{"compound": "W3Ge2Si4", "space_group": "I4/mmm", "system": "+2.25% biaxial strain in the (001) plane, other dimensions held", "method": "PET-OMAD-S (machine-learned potential)", "energy relative to the unstrained cell [meV/atom]": 20.33, "mean in-plane stress, positive in tension [GPa]": 9.927}
{"compound": "Cu2ZnSnSSe3", "space_group": "Cm", "system": "+3% biaxial strain in the (001) plane", "method": "PET-OMat-S (machine-learned potential)", "energy relative to the unstrained cell [meV/atom]": 8.433, "mean in-plane stress, positive in tension [GPa]": 1.901}
{"compound": "Cu-Ni-Sn compound Cu5NiSn2", "space_group": "Amm2", "method": "PBE", "remark": "doubtful: it includes the strain energy of another functional's geometry", "energy of formation [eV per atom]": 0.05}
{"compound": "Na2CoGaO4", "space_group": "C2/m", "system": "+2.4% uniaxial strain along [010]", "method": "PBEsol", "energy relative to the unstrained cell [meV/atom]": 4.777, "uniaxial stress, positive in tension [GPa]": 6.488}
{"compound": "In2SeS", "space_group": "Cm", "method": "LDA", "remark": "doubtful: it includes the strain energy of another functional's geometry", "energy of formation [eV per atom]": -0.53}
{"compound": "bismuth oxyselenide", "space_group": "I4/mmm", "method": "PBEsol", "lowest optical phonon at the zone centre (negative if imaginary) [cm⁻¹]": 57.80}
{"compound": "Sr2ZrTiS6", "space_group": "P-3m1", "method": "PBE", "volume [Å³ per atom]": 23.8}
{"compound": "SnWO5 (tin tungsten oxide)", "space_group": "Cc", "system": "at 4 GPa", "method": "r2SCAN", "remark": "doubtful", "hole mass (harmonic mean over directions) [m_e]": 7.194}
{"compound": "AlH3", "space_group": "R-3c", "system": "-2.4% biaxial strain in the (0001) plane, other dimensions held", "method": "PBE", "lowest optical phonon at the zone centre (negative if imaginary) [cm⁻¹]": 303.1}
{"compound": "HfSSe", "space_group": "P3m1", "system": "+4.5% uniaxial strain along [0001]", "method": "PET-OMat-S+D3(BJ) (machine-learned potential)", "lowest optical phonon at the zone centre (negative if imaginary) [cm⁻¹]": 95.01}
{"compound": "PbSnO2 (lead tin oxide)", "system": "2D slab, +1.6% biaxial strain in its plane", "method": "WC", "hole mass (harmonic mean over directions) [m_e]": 2.761, "energy relative to the unstrained cell [meV/atom]": 3.635, "mean in-plane stress, positive in tension [N/m]": 0.915}
{"compound": "MgCd2ZnO4 (magnesium cadmium zinc oxide)", "space_group": "Pm", "method": "LDA", "calculated band gap [eV]": 0.50}
{"compound": "AuAl5S8 (gold aluminum sulfide)", "space_group": "F-43m", "method": "PBE", "density [g/cm³]": 3.703, "mean distance to the nearest neighbour [Å]": 2.363, "lattice constant a [Å]": 10.18, "mean distance from the Au site to its 4 nearest neighbours [Å]": 2.415}
{"compound": "CrTiNbN3 (chromium titanium niobium nitride)", "space_group": "P3m1", "method": "PET-OMat-S (machine-learned potential)", "shear modulus (Hill average) [GPa]": 124.7, "Young's modulus (Hill average) [GPa]": 322.9, "elastic constant C11 [GPa]": 437.7, "elastic constant C12 [GPa]": 195.1, "elastic constant C13 [GPa]": 189.1, "elastic constant C33 [GPa]": 352.8}
{"compound": "AsTaF8", "space_group": "Cmmm", "method": "PBE+D3(BJ)", "remark": "doubtful: the result may have an error that comes from the set-up or the analysis", "mean electron mass [electron masses]": 1.84}
{"compound": "SnGeO4", "space_group": "Cmmm", "system": "+0.75% shear strain between [010] and [001]", "method": "PBEsol", "energy relative to the unstrained cell [meV/atom]": 0.136, "shear stress [GPa]": 0.516}
{"compound": "Hg2ZnS2Se", "space_group": "P3m1", "method": "PET-OMAD-S (machine-learned potential)", "bulk modulus [GPa]": 58}
{"compound": "Zr2HF", "space_group": "P-4m2", "system": "at 6 GPa", "method": "PBE", "volume [Å³ per atom]": 13.8}
{"compound": "Co-Pt-Ni compound Co6PtNi", "space_group": "P-6m2", "system": "+1% uniaxial strain along [11-20]", "method": "WC", "net moment [μB per atom]": 1.36}
{"compound": "Mg4SSeTe2", "space_group": "P-42m", "method": "HSE06", "calculated band gap [eV]": 2.63}
{"compound": "WS2", "system": "sheet", "method": "r2SCAN", "calculated band gap [eV]": 1.90}
{"compound": "CuCd2GaSe4 (copper cadmium gallium selenide)", "space_group": "I-42m", "method": "r2SCAN", "volume [Å³ per atom]": 25.2}
{"compound": "Cd2SSe", "space_group": "P-4m2", "method": "r²SCAN+D3(BJ)", "calculated band gap [eV]": 1.24}
{"compound": "La4CuGaO8 (lanthanum copper gallium oxide)", "space_group": "C2/m", "method": "revPBE+D3(BJ)", "remark": "doubtful", "hole mass (harmonic mean over directions) [m_e]": 1.231}
{"compound": "β-zinc pyrovanadate", "method": "LDA", "calculated smallest direct gap [eV]": 2.412}
{"compound": "Fe-Co compound FeCo7", "space_group": "P4/mmm", "system": "+3.38% shear strain between [110] and [001]", "method": "PBE", "calculated band gap [eV]": 0.00}
{"compound": "VSSe", "system": "2D slab, on the lattice of MoSSe", "method": "HSE06", "net moment [μB per atom]": 0.33}
{"compound": "MgHgIn4S8 (magnesium mercury indium sulfide)", "space_group": "F-43m", "method": "PBEsol", "hole mass (harmonic mean over directions) [m_e]": 1.145}
{"compound": "Ga7AlP8 (gallium aluminum phosphide)", "space_group": "P3m1", "system": "-3% biaxial strain in the (0001) plane", "method": "revPBE", "mean electron mass [electron masses]": 0.32}
{"compound": "MnP-type platinum monogermanide", "system": "+1.5% biaxial strain in the (001) plane", "method": "LDA", "lattice constant a [Å]": 5.785, "lattice constant b [Å]": 3.725, "lattice constant c [Å]": 5.949, "density [g/cm³]": 13.87, "mean distance to the nearest neighbour [Å]": 2.474, "shortest distance from Pt to its first shell of neighbours [Å]": 2.474, "lab value": "PtGe (Pnma): a = 5.719, b = 3.697, c = 6.084 Å (diffraction, on the paper's own axes)"}
{"compound": "MgZn3O4 (magnesium zinc oxide)", "space_group": "Pmm2", "system": "-1% biaxial strain in the (001) plane", "method": "PBEsol", "volume [Å³ per atom]": 11.8}
{"compound": "TiHfScCuO6", "space_group": "R3", "method": "PBE", "volume [Å³ per atom]": 11.8}